DFT results

Compound, Space group, Case, Theory, Remark, Result, expt.
La6As3P, Cm, +1% uniaxial strain along [100], DFT-r2SCAN, -, density of states within about 0.2 eV of the Fermi energy 0.740 states/eV per atom, -
In1 Lu1 Sc1 Zn1, I4/mmm, (110)-plane biaxial strain: +1.5%, HISS+SOC, -, "density of states within about 0.2 eV of the Fermi energy 0.489 states/eV per atom; ΔE vs. the undeformed cell 2.473 meV per atom; average in-plane normal stress (+ tensile, − compressive) 1.279 GPa", -
Pd1 Zr3, Pm3̄n, -, mBEEF, -, density of states within about 0.2 eV of the Fermi energy 1.167 states/eV per atom, -
Ir7 Ru1, Fm3̄m, -, DFT-PBEsol, -, density of states within about 0.2 eV of the Fermi energy 0.849 states/eV per atom; polycrystalline shear modulus in the Voigt-Reuss-Hill approximation 248.3 GPa; Hill-averaged Young's modulus 613.0 GPa; single-crystal elastic constant C11 649.6 GPa; single-crystal elastic constant C12 251.8 GPa; single-crystal elastic constant C44 288.1 GPa, -
As1 Ga1 In2 P2, Cm, -, SCAN, -, density of states within about 0.2 eV of the Fermi energy 0.212 states/eV per atom, -
Au1 Hf4 Ir1, P4/mmm, uniaxial strain ε = +3% along [001], DFT-HSE06, -, density of states within about 0.2 eV of the Fermi energy 0.343 states/eV per atom; uniaxial stress σ (positive in tension) 3.712 GPa, -
In4 S1 Se3 Te2, R3m, -, HSE06+D3(BJ), -, density of states within about 0.2 eV of the Fermi energy 0.100 states/eV per atom, -
hcp Ni, P6₃/mmc, -, DFT-PBEsol, -, density of states within about 0.2 eV of the Fermi energy 1.980 states/eV per atom; mean Fermi speed 2.002 10⁵ m/s; spin polarisation near the Fermi level -82.94 %; maximum spin magnetic moment on a single atom 0.671 μB, "Ni (Fm-3m): ordered moment 0.62 μB (for Ni, neutron scattering)"
CuZr2, C2/m, at 5 GPa, DFT-HSE06, -, density of states within about 0.2 eV of the Fermi energy 0.684 states/eV per atom, -
Cu3 Ge1, Pm3̄m, -, DFT-PBEsol, -, density of states within about 0.2 eV of the Fermi energy 0.311 states/eV per atom; mean Fermi speed 9.808 10⁵ m/s; Drude plasma energy ħω_p averaged over directions 8.332 eV; orientationally averaged ρλ figure of merit 7.327 10⁻¹⁶ Ω m², -
Al1 Mo1 Zn2, P4/mmm, -, HISS+SOC, -, density of states within about 0.2 eV of the Fermi energy 0.332 states/eV per atom; mean Fermi speed 5.981 10⁵ m/s, -
Nb3 Ta5, P4/mmm, -, WC, -, density of states within about 0.2 eV of the Fermi energy 1.403 states/eV per atom, -
VHfTaC3, Imm2, -, DFT-r2SCAN, -, density of states within about 0.2 eV of the Fermi energy 0.379 states/eV per atom; Drude plasma energy ħω_p averaged over directions 5.093 eV; orientationally averaged ρλ figure of merit 10.62 10⁻¹⁶ Ω m², -
Sn1 Te5 Zn4, R3̄m, -, DFT-PBEsol, -, density of states within about 0.2 eV of the Fermi energy 0.264 states/eV per atom, -
Au4CuSi, Cmmm, on the lattice of Au4CuGa, DFT-HSE06, -, density of states within about 0.2 eV of the Fermi energy 0.278 states/eV per atom, -
tetra-auricupride (AuCu), -, uniaxial strain ε = -1% along [100], DFT-r2SCAN, -, density of states within about 0.2 eV of the Fermi energy 0.266 states/eV per atom; mean Fermi speed 10.23 10⁵ m/s; ΔE vs. the undeformed cell 0.598 meV per atom; uniaxial stress σ (positive in tension) -1.404 GPa, -
Co1 Si1 Sn1, F4̄3m, at the lattice parameters of CoAlSi, DFT-r2SCAN, -, density of states within about 0.2 eV of the Fermi energy 0.321 states/eV per atom; mean Fermi speed 8.264 10⁵ m/s; maximum spin magnetic moment on a single atom 0.000 μB; Drude plasma energy ħω_p averaged over directions 6.618 eV; orientationally averaged ρλ figure of merit 9.580 10⁻¹⁶ Ω m², -
B2 Co2 Ta1, I4/mmm, (110)-plane biaxial strain: -0.75%, DFT-PBEsol, -, "density of states within about 0.2 eV of the Fermi energy 0.579 states/eV per atom; ΔE vs. the undeformed cell 2.340 meV per atom; average in-plane normal stress (+ tensile, − compressive) -5.510 GPa", -
Nb1 Pt2, Immm, strained +4.5% in shear between [100] and [001], r²SCAN+D3(BJ)+SOC, -, density of states within about 0.2 eV of the Fermi energy 0.520 states/eV per atom; mean Fermi speed 6.204 10⁵ m/s; ΔE vs. the undeformed cell 8.390 meV per atom; stress in shear 3.743 GPa, -
LaIrPt, P-6m2, on the lattice of LaIrNi, DFT-r2SCAN, -, density of states within about 0.2 eV of the Fermi energy 0.403 states/eV per atom; mean Fermi speed 2.616 10⁵ m/s; Drude plasma energy ħω_p averaged over directions 2.034 eV; free-carrier plasma energy in the ab plane 1.990 eV; Drude ħω_p (c-axis component) 2.118 eV; orientationally averaged ρλ figure of merit 44.86 10⁻¹⁶ Ω m², -
La2NBi, P4/nmm, -, WC, -, density of states within about 0.2 eV of the Fermi energy 0.141 states/eV per atom, -
Ag1 Ga2 Mo1, P4/mmm, -, DFT-PBEsol, -, density of states within about 0.2 eV of the Fermi energy 0.553 states/eV per atom; polycrystalline shear modulus in the Voigt-Reuss-Hill approximation 60.79 GPa; Hill-averaged Young's modulus 161.4 GPa; single-crystal elastic constant C11 221.8 GPa; single-crystal elastic constant C12 113.1 GPa; single-crystal elastic constant C13 133.0 GPa, -
Au3 Pt1, Pmm2, -, BEEF-vdW, -, density of states within about 0.2 eV of the Fermi energy 0.432 states/eV per atom; mean Fermi speed 7.273 10⁵ m/s, -
TaNb2Ti2Mo, Cmmm, -, PBEsol+SOC, -, density of states within about 0.2 eV of the Fermi energy 1.532 states/eV per atom, -
Ga1 Nb1 Zn2, P4/mmm, uniaxial strain ε = -2.25% along [100], DFT-PBEsol, -, density of states within about 0.2 eV of the Fermi energy 0.213 states/eV per atom; mean Fermi speed 7.453 10⁵ m/s; ΔE vs. the undeformed cell 4.785 meV per atom; uniaxial stress σ (positive in tension) -4.525 GPa, -
Al3 Cd1 N1, Pm3̄m, -, DFT-HSE06, doubtful, density of states within about 0.2 eV of the Fermi energy 0.450 states/eV per atom, -
Hf1 N1 Sc1 Sn1, P6₃mc, -, optB88-vdW, -, density of states within about 0.2 eV of the Fermi energy 0.397 states/eV per atom, -
Ti5 W4, P3̄m1, at the lattice parameters of V₅W₄, HISS, -, density of states within about 0.2 eV of the Fermi energy 0.800 states/eV per atom, -
Se2 Sn1, P6₃/mmc, -, DFT-r2SCAN, -, density of states within about 0.2 eV of the Fermi energy 0.368 states/eV per atom, -
As2 Pt1 Sr1, P2/m, -, OFR2, -, density of states within about 0.2 eV of the Fermi energy 0.108 states/eV per atom, -
F2 Mn1 O2 Sr2, I4/mmm, -, DFT-PBEsol, not the ground state, density of states within about 0.2 eV of the Fermi energy 0.302 states/eV per atom; spin polarisation near the Fermi level -76.15 %; polycrystalline shear modulus in the Voigt-Reuss-Hill approximation 55.73 GPa; Hill-averaged Young's modulus 140.8 GPa; single-crystal elastic constant C11 192.2 GPa; single-crystal elastic constant C12 60.81 GPa, -
Hf1 O1 Sn1, P3m1, -, DFT-HSE06, -, density of states within about 0.2 eV of the Fermi energy 0.230 states/eV per atom; mean Fermi speed 8.899 10⁵ m/s, -